DFT-HSE06 run on orthorhombic YGa4(100) in Imma, no. 74, 8.8 Å film (remark: doubtful) finished: density of states within about 0.2 eV of the Fermi energy = 0.313 states/eV per atom
r2SCAN+rVV10 run on tetragonal NiO in I4/mmm, no. 139 finished: G_H = 101.1 GPa, Young's modulus (Voigt–Reuss–Hill average) = 263.6 GPa, largest on-site spin moment = 1.693 μ_B, isotropic Poisson ratio (VRH) = 0.304; vs expt.: NiO (Fm-3m): shear modulus 84 GPa (298 K, fully dense), Young's modulus 231.9 GPa (single crystal, 298 K), ordered moment 1.8 μB (for Ni, neutron diffraction); NiO (R-3m): Poisson's ratio 0.28 (single crystal, 298 K, Voigt-Reuss-Hill average of measured pseudocubic elastic constants)
DFT-PBEsol run on monoclinic FrRbK2Cl4 in P2/m, no. 10 finished: G_H = 8.23 GPa, Young's modulus (Voigt–Reuss–Hill average) = 21.20 GPa, isotropic Poisson ratio (VRH) = 0.287, longitudinal sound velocity v_l (polycrystalline) = 2.957 km/s, transverse sound velocity v_t of the polycrystalline aggregate = 1.616 km/s, Debye temperature (elastic) = 164.4 K
DFT-HSE06 run on Sr2MgZn in R3m, Cu substituting for Mg, 1 in 7 finished: density of states within about 0.4 eV of the Fermi energy = 0.782 states/eV per atom